Calculated properties

Task: estimate the r²SCAN+rVV10 result for NaLuS₂(101̄4) (R3̄m) with a Zr(0001) (P6₃/mmc) overlayer.
Answer: shortest distance across 2.67 Å and interface dipole 1.58 eV

Task: estimate the r2SCAN meta-GGA result for Zn₂NCl [Pna2₁].
Answer: density 4.44 g/cm³, energy above competing phases -109 meV/atom and cohesive energy 2.90 eV/atom

Task: estimate the r²SCAN+rVV10 with HSE06 band edges result for a film of MgF₂(100) (P4₂/mnm) on AlAs(100) (F4̄3m).
Answer: valence offset (film less substrate) -6.42 eV and conduction offset (film less substrate) 1.23 eV

Task: estimate the r²SCAN+rVV10 with HSE06 band edges result for Ca₂Ta₂O₇(110) (Fd3̄m) covered by NiSi₂(110) (Fm3̄m) (remark: this method failed a lab check: a barrier's change between two metals on one substrate).
Answer: electron barrier 1.35 eV and hole barrier 2.36 eV

Q: What does r²SCAN+rVV10 with HSE06 band edges give for P4/nmm LaCuOS(102) on F-43m AlP(100)?
A: The valence offset (film less substrate) is 0.0490 eV and the conduction offset (film less substrate) is 0.640 eV.

Task: estimate the HSE06 with r²SCAN's spin-orbit shift result for 1L-PtTeSe/1L-ZrSSe.
Answer: theoretical lower sheet's gap 1.38 eV and theoretical upper sheet's gap 1.13 eV

Task: estimate the HSE06+SOC result for In0.3125Al0.1875Ga0.5As0.3125P0.6875/AlAs0.9375P0.0625 on In0.125Ga0.875As(001).
Answer: electron barrier from the first layer into the second -0.152 eV, hole barrier from the first layer into the second 0.188 eV, theoretical first layer's gap 1.87 eV and theoretical second layer's gap 1.90 eV

Q: What does HSE06+SOC give for ZnSe/Zn0.625Cd0.375S0.125Se0.75Te0.125 on Zn0.625Cd0.375S0.125Se0.75Te0.125(001)?
A: The electron barrier from the first layer into the second is -0.295 eV, the hole barrier from the first layer into the second is -0.0850 eV, the theoretical first layer's gap is 2.08 eV and the theoretical second layer's gap is 1.70 eV.

Task: estimate the r²SCAN+rVV10 result for Fe(111) (Im3̄m) with a TiSe₂(0001) (P3̄m1) overlayer.
Answer: work of separation 1.74 J/m², shortest distance across 2.27 Å and contact potential 1.64 eV

Task: estimate the r²SCAN+rVV10 with HSE06 band edges result for ScAl₃N₄(010) (Cm) [wurtzite (11-20)] covered by Pt₂B(0001) (P6₃/mmc), lattice match 2 (remark: this method failed a lab check: a barrier's change between two metals on one substrate).
Answer: electron barrier 2.72 eV and hole barrier 2.32 eV

Q: What does r²SCAN+rVV10 with HSE06 band edges give for P213 RuGe(110) on Pm-3m Ca3BiN(110)?
A: The valence offset (film less substrate) is -0.0274 eV and the conduction offset (film less substrate) is -0.186 eV.

Task: estimate the r²SCAN+rVV10 result for Ni(001) on V2O5(001) (shcherbinaite structure).
Answer: spacing 1.37 Å

Task: estimate the r²SCAN+rVV10 with HSE06 band edges result for InF₃(0001) (R3̄c) covered by Co(0001) (P6₃/mmc) (remark: this method failed a lab check: a barrier's change between two metals on one substrate).
Answer: electron barrier 0.955 eV and hole barrier 5.48 eV

Q: What does r2SCAN meta-GGA give for the barium yttrium niobium oxide Ba₂YNbO₆ [Fm3̄m]?
A: The volume is 15.1 Å³ per atom.
When it is measured, the volume is 14.99 Å³/atom (diffraction).

Q: What does r²SCAN+rVV10 give for I4/mmm XeF2(110) on P42/mnm TiO2(100)?
A: The work of separation is 0.195 J/m², the shortest distance across is 3.11 Å and the interface dipole is -0.160 eV.

Task: estimate the r²SCAN+rVV10 with HSE06 band edges result for a film of InGaO₃(0001) (P6₃/mmc) on GeS(100) (Pnma).
Answer: valence offset (film less substrate) -3.35 eV and conduction offset (film less substrate) -1.74 eV